{"formula": "Sc₂Te₃ (scandium(III) telluride)", "sg": "Fddd", "case": "at 2 gigapascals", "xc": "TPSSh", "theoretical smallest direct gap [eV]": 0.319}
{"formula": "C₁₀Br₈", "sg": "P2₁/c", "xc": "HSE06+D3(BJ)", "theoretical smallest direct gap [eV]": 2.745}
{"formula": "NaScSSe", "sg": "R3m", "xc": "DFT (PBEsol)", "theoretical smallest direct gap [eV]": 2.012}
{"formula": "Cu₂SiSe₃", "sg": "Cc", "xc": "r²SCANh", "theoretical smallest direct gap [eV]": 1.401}
{"formula": "BaMgAg₂Nb₂O₈", "sg": "P-3", "xc": "TM", "theoretical smallest direct gap [eV]": 2.729}
{"formula": "SrC₄O₄ (strontium squarate)", "sg": "I4₁/amd", "xc": "DFT (r2SCAN)", "theoretical smallest direct gap [eV]": 4.335}
{"formula": "LiO₂I", "sg": "Cmcm", "xc": "DD-RSH-CAM", "theoretical smallest direct gap [eV]": 4.096}
{"formula": "SnGe₃Se₂Te₂", "sg": "R3m", "xc": "rev-vdW-DF2", "theoretical smallest direct gap [eV]": 0.484}
{"formula": "NbSe₂Cl₂", "case": "ultrathin sheet, -2% in-plane uniaxial strain perpendicular to the shortest lattice vector", "xc": "DFT (PBEsol)", "theoretical smallest direct gap [eV]": 1.087}
{"formula": "InSe (indium monoselenide)", "case": "ultrathin sheet", "xc": "HSE06@PBE", "theoretical smallest direct gap [eV]": 2.265}
{"formula": "HfV₂WO₁₀", "sg": "P4", "xc": "r²SCANh", "remark": "doubtful: the cell's symmetry or starting geometry may have kept it from a lower structure", "theoretical smallest direct gap [eV]": 2.181}
{"formula": "CoOF (cobalt oxyfluoride)", "sg": "P4₁2₁2", "case": "up-down-up-down spin configuration", "xc": "hybrid DFT (HSE06)", "remark": "doubtful", "theoretical smallest direct gap [eV]": 1.571}
{"formula": "SiH₂Br₂", "sg": "C2/c", "xc": "GW (G0W0 from HSE06)", "theoretical smallest direct gap [eV]": 7.892}
{"formula": "α-PbO2-type SnO2", "sg": "Pbcn", "case": "-3% biaxial strain in the (100) plane", "xc": "DSH", "theoretical smallest direct gap [eV]": 4.247, "median energy of the optical transitions [eV]": 12.35, "experiment": "SnO2 (Pbcn): band gap 3.74 eV (film, optical transmission)"}
{"formula": "Ag₃InAl₂Se₆", "sg": "I-4", "case": "at 6 gigapascals", "xc": "B3PW91", "theoretical smallest direct gap [eV]": 2.254}
{"formula": "C6H9AlF3NO", "sg": "P21/c", "xc": "RS-DDH", "theoretical smallest direct gap [eV]": 6.727}